The (2 0 1) surface of Sr3CuAu2 (Pnma) was studied in r2SCAN+rVV10, where its workfunction equals 3.03 eV. TiRh3Zn2 (P-3m1) was studied in r2SCAN+rVV10, where its enthalpy of formation equals -0.72 eV per atom. Ni3V2O8 (Cmce) was studied in r2SCAN+U, where its enthalpy of formation equals -1.90 eV per atom. Within r2SCAN+rVV10, Rb3I2Br (Immm) is found to have a magnetic moment of 0.00 μB per atom. Within the study of a defect in DD-RSH-CAM (with r2SCAN+rVV10's lattice and size correction), Li on Mg's site in MgTe (F-43m) is found to have a donor ionisation energy EC − ED calculated with DD-RSH-CAM of 3.27 eV, a DD-RSH-CAM acceptor transition level of the defect relative to the valence band maximum of 0.76 eV and a distance of the deepest charge transition level from the closer band edge, calculated with DD-RSH-CAM of 0.76 eV. Within r2SCAN+rVV10, BiRuO5 (P1) is found to have a B0 of 28 GPa. Within r2SCAN, the (11-26) surface of Zr2MnFe3 (R-3m) is found to have a surface energy per unit area of 2.41 J/m^2. Within r2SCAN, a Na interstitial defect in monoclinic SrBiO3 is found to have a ΔV_rel(Na_i) of 17.1 Å^3 and a change in total magnetization of the cell upon insertion of one Na atom of 0.00 μ_B. calcium magnesium diphosphate (P-1) was studied in r2SCAN+U, where its magnetic moment equals 0.00 μB per atom. Within r2SCAN, NbCuGa (Amm2) is found to have a cell volume per atom of 14.4 Å³ per atom. Fe5IrSi2 (P-4m2) was studied in r2SCAN, where its maximum magnetic moment on an individual atom equals 2.82 μ_B, its magnetic polarization J equals 1.46 T, its absolute value of the spin polarization at EF equals 26 % and its energy advantage of parallel spin alignment over the best alternative arrangement equals 53 meV per magnetic atom. Within r2SCAN, Y3Te2 (R-3m) is found to have a B0 of 56 GPa. Within r2SCAN+rVV10, double perovskite Sr2CdWO6 (P21/c) is found to have a magnetic moment of 0.00 μB per atom. Within HSE06, GdCl3 (Cmcm) is found to have a calculated Eg of 4.72 eV. Within r2SCAN, Zr2Ni2GaSb (I-42d) is found to have a lowest antisite pair formation energy of 0.15 eV. Within r2SCAN+rVV10, KV5Se8 (Cm) is found to have a density of 5.28 g cm⁻³, a formation energy with respect to competing phases of -5 meV atom⁻¹ and an atomization energy per atom of 4.45 eV per atom. The (1 0 0) surface of face-centered cubic yttrium was studied in r2SCAN+rVV10, where its workfunction equals 2.78 eV. When Y (P63/mmc) is measured, the work function is 2.98 eV. The (10-10) surface of Ba5Zn5In (P-6m2) was studied in r2SCAN, where its surface energy per unit area equals 0.53 J/m^2. The (01-12) surface of DySiO (R-3m) was studied in r2SCAN, where its surface energy per unit area equals 1.17 J/m^2. Within r2SCAN+U, Ca16Cr15NbO48 (P-1) is found to have a cell volume per atom of 10.6 Å³ per atom. The (001) surface of TaNi3Pt4 (I4/mmm) was studied in r2SCAN, where its surface energy per unit area equals 2.02 J/m^2. SrCuSeF (P4/nmm) was studied in r2SCAN, where its cell volume per atom equals 18.1 Å³ per atom. Experimentally, SrCuSeF (P4/nmm) has a volume of 18.25 Å³/atom (diffraction). The (211) surface of MnIr7 (Fm-3m) was studied in r2SCAN, where its surface energy per unit area equals 2.88 J/m^2. Within r2SCAN, Ag16Mg8Ga7AlF56 (C2/m) is found to have a density of 5.15 g cm⁻³, a formation energy with respect to competing phases of 0 meV atom⁻¹ and an atomization energy per atom of 4.10 eV per atom. YHf15Ti16Al16 (P-3m1) was studied in r2SCAN, where its magnetic moment equals 0.00 μB per atom. Ba4OF6 (P42/nmc) was studied in r2SCAN+rVV10, where its elongation of the Wulff shape equals 1, its flatness of the equilibrium crystal habit equals 1.01, its average surface energy γ_avg of the Wulff particle equals 0.46 J/m^2, its formation energy E_f of 5 nm NPs equals -3.850 eV per atom and its sphericity of the Wulff shape equals 0.88. Within r2SCAN+rVV10, Sr4AlTi2NbO12 (I4/mmm) is found to have a cell volume per atom of 11.8 Å³ per atom. Within r2SCAN+rVV10, antifluorite distrontium silicide is found to have a cell volume per atom of 36.6 Å³ per atom. In experiments on Sr2Si (Pnma), the volume is 33.35 Å³/atom (diffraction). Sr2Hf3O8 (C2/m) was studied in r2SCAN+rVV10, where its density equals 7.14 g cm⁻³, its formation energy with respect to competing phases equals 89 meV atom⁻¹ and its atomization energy per atom equals 7.26 eV per atom. CaBiCrO5 (Pbca) was studied in HSE06, where its calculated direct gap Eg^dir equals 2.16 eV. alpha-Ga2O3 (R-3c) was studied in NEVPT2, where its E(⁴T_2) of Cr³⁺ equals 2.155 eV and its E(⁴T_1(F)) of Cr³⁺ equals 3.18 eV. Within r2SCAN+D4, 1T-platinum(IV) selenide is found to have a density of 9.06 g cm⁻³ and a formation energy with respect to competing phases of -108 meV atom⁻¹. As measured, PtSe2 (P-3m1) has a density of 9.53 g/cm³.